Formula, Space group, Case, measured, Functional, Calculated band gap Eg [eV]
orthorhombic BeCl₂, Ibam, on the lattice of BeBr2, -, PBEsol+D3(BJ), 6.4
tetragonal Ca₃H₂I₄, I4/mmm, -, -, PBE0@PBE, 4.4
tetragonal BiInO₂S, I4mm, -, -, DFT-HSE06, 1.1
orthorhombic LaTaO₄, Pmn2₁, on the lattice of LuTaO4, -, DFT-PBEsol, 4.0
orthorhombic ordered Ge₀.₅Si₀.₅O₂, Cmmm, "+3% uniaxial strain along [100], other dimensions held", -, GLLB-SC, 5.2
rhombohedral InGaZnO₄, R3m, -1.6% biaxial strain in the (0001) plane, "unstrained InGaZnO4 (R-3m): band gap 3.27 eV (powder, optical gap)", RPBE, 1.3
MgZn3O4, P3m1, -1% biaxial strain in the (0001) plane, "Mg0.25Zn0.75O (alloy, wurtzite, P63mc): band gap 3.8 eV (film, 300 K, optical absorption)", HSE06@PBE, 3.0
trigonal ordered GaSe₀.₇₅S₀.₂₅, P3m1, -, -, HSE06@PBE, 1.9
tetragonal Na₂Zn₂CSe, P4mm, -, -, WC, 0.5
rhombohedral Zn₃InAlO₆, R3m, +2% biaxial strain in the (0001) plane, -, PBE+D2, 1.3
ilmenite-type LiNbO₃, R3̄, -1.2% biaxial strain in the (0001) plane, unstrained LiNbO3 (R3c): optical gap 3.78 eV, HSE06@PBE, 5.9
CaHfAs2, R-3m, +1% biaxial strain in the (0001) plane, -, DFT-PBEsol, 0.0
ordered In₀.₅Ga₀.₅Te, -, atomically thin sheet, -, HSEsol, 2.1
tetragonal SiWO₅, I4mm, -, -, DFT-PBE, 1.7
monoclinic ordered SnS₀.₅Te₀.₅, Pm, +0.75% biaxial strain in the (010) plane, -, r2SCAN+rVV10, 0.0
hexagonal Zr₃Fe₄Sb₂, P6̄2m, +4.5% uniaxial strain along [11-20], -, DFT-PBEsol, 0.0
trigonal MgHg₂PAs, P3m1, -, -, TPSS, 0.0
tetragonal GaAl₂As₃, I4̄m2, on the lattice of GaAl2P3, -, HSE06@PBE, 1.9
trigonal PbZnTe₂, P3m1, -, -, DFT-HSE06, 0.9
rhombohedral ordered InGa₀.₅Al₀.₅O₃, R3, -, -, HSE06@PBE, 3.8
hexagonal La₂O₃, P3̄m1, -, band gap 6.0 eV, DFT-PBEsol, 3.8
monoclinic Na₃GaO₃, C2/m, -, -, HSE06@PBE, 4.1
rhombohedral ordered InSe₀.₇₅S₀.₂₅, R3m, -2.4% biaxial strain in the (0001) plane, -, r2SCAN+D3(BJ), 1.1
wurtzite ZnO, P6₃mc, -, "band gap 3.3 eV (adamantine, 300 K)", HSE03, 2.3